Computed values

Calculations on I<sub>6</sub>K<sub>4</sub>Pb (space group Pbam) with DFT-PBEsol yield a mean electron effective mass of 0.81 electron masses. Calculations on CdSe<sub>3</sub>Zn<sub>2</sub> (space group P3m1) with r2SCAN+D3(BJ) yield a shear modulus (Hill average) of 23.36 GPa, a Young's modulus (Hill average) of 62.26 GPa, an elastic constant C11 of 96.98 GPa, an elastic constant C12 of 43.88 GPa and an elastic constant C13 of 40.64 GPa. Calculations on Cr<sub>2</sub>F<sub>9</sub>K<sub>3</sub> (space group P6<sub>3</sub>/mmc) with PBE+U yield a volume of 16 Å³ per atom. With DFT-PBE, we obtain for CN<sub>4</sub>Nb<sub>4</sub>Ta (space group P3m1) (+6.75% shear strain between [11-20] and [0001]) a mean distance to the nearest neighbour of 2.171 Å, a shortest distance from Ta to its first shell of neighbours of 2.165 Å and a longest distance from Ta to its first shell of neighbours of 2.300 Å. Calculations on ordered SnSe<sub>0.25</sub>Te<sub>0.75</sub> (space group P4/mmm) with DFT-PBEsol yield a volume of 30 Å³ per atom. Calculations on BeSe (space group P63/mmc) with DFT (LDA) yield a volume of 14 Å³ per atom. Calculations on ordered Ta<sub>0.5</sub>Nb<sub>0.5</sub>Bi (space group Imm2) with PET-OMAD-S (machine-learned potential) yield a bulk modulus of 118 GPa. Calculations on ordered Ta<sub>0.25</sub>Nb<sub>0.75</sub>Co<sub>2</sub> (space group R3m) (+1.6% uniaxial strain along [0001], other dimensions held) with DFT-PBE yield a density of states within about 0.4 eV of the Fermi level of 1.583 states/eV per atom, a spin polarisation near the Fermi level of -7.08 %, a largest spin moment on one atom of 0.309 μB, an energy relative to the unstrained cell of 3.627 meV/atom and a uniaxial stress, positive in tension of 6.109 GPa. With PET-OMat-S (machine-learned potential), we obtain for ZrSi (zirconium monosilicide) (space group Cmmm) a formation energy of -0.6 eV per atom. As measured, ZrSi (phase not stated) has a formation enthalpy of -155 kJ/mol, or -0.802 eV/atom (298 K). Calculations on NaBiHf2O6 (space group P4/mmm) with DFT-r2SCAN (remark: doubtful) yield a hole mass (harmonic mean over directions) of 1.645 m_e. Calculations on AgInSn (space group F-43m) with DFT-PBEsol (remark: without LO-TO splitting) yield a highest zone-center phonon frequency of 132 cm⁻¹. With DFT-PBEsol, we obtain for rhombohedral BaTiO3 (space group R3m) a calculated smallest direct gap of 3.029 eV. As measured, BaTiO3 (tetragonal, P4mm) has a smallest direct gap of 3.05 eV (single crystal, 298 K, from k^2 extrapolation, optical absorption edge). Calculations on PdPtZn<sub>2</sub> (space group P4/mmm) with DFT-r2SCAN yield a density of states within about 0.2 eV of the Fermi level of 0.299 states/eV per atom and a mean Fermi velocity of 8.391 10⁵ m/s. With RPBE, we obtain for beta-tridymite SiO2 (space group P63/mmc) (+1.6% uniaxial strain along [0001], other dimensions held) (remark: without LO-TO splitting) a highest zone-center phonon frequency of 1176 cm⁻¹. When unstrained SiO2 (P42/mnm) is measured, the highest zone-centre phonon is 966.2 cm⁻¹ (Raman). Calculations on NbMo (space group Cmmm) with r2SCAN+SOC yield a volume of 17 Å³ per atom. With DFT-PBEsol, we obtain for zinc-blende iron mononitride (-0.8% uniaxial strain along [110]) a volume of 9 Å³ per atom. In experiments on unstrained FeN (F-43m), the volume is 9.99 Å³/atom (diffraction). With MACE-MPA-0 (machine-learned potential), we obtain for Pb<sub>2</sub>ZrTiO<sub>6</sub> (lead zirconate titanate 50/50) (space group P4/mmm) (at 10 GPa) a volume of 13 Å³ per atom. Calculations on ScB2As3 (space group Cmc21) (at 16 GPa) with DFT-r2SCAN yield a calculated band gap of 0.0 eV. Calculations on Pt<sub>3</sub>Ta (space group Pmmn) with DFT-PBEsol yield a calculated band gap of 0.0 eV. Calculations on a sheet of NbMo2ReS8 (+1% biaxial strain in its plane) with PET-OMAD-S (machine-learned potential) yield an energy relative to the unstrained cell of 2.638 meV/atom and a mean in-plane stress, positive in tension of 1.439 N/m. Calculations on HfO<sub>4</sub>Sn (space group P4/mmm) (on the lattice of HfTiO4) with DFT-r2SCAN yield a hole mass (harmonic mean over directions) of 0.858 m_e. Calculations on a 2D form of SeTeW (+1% biaxial strain in its plane) with CHGNet 0.3.0 (machine-learned potential) (remark: without LO-TO splitting) yield a highest zone-center phonon frequency of 233 cm⁻¹. Calculations on ordered Ge<sub>0.125</sub>Si<sub>0.875</sub>C (space group R3m) with DFT-PBE yield a volume of 11 Å³ per atom. With DFT-PBEsol, we obtain for Ge<sub>3</sub>Ni<sub>3</sub>PdSi (space group Pm) (+1.12% shear strain between [001] and [010]) a mean distance to the nearest neighbour of 2.344 Å, a shortest distance from Pd to its first shell of neighbours of 2.420 Å and a longest distance from Pd to its first shell of neighbours of 2.874 Å.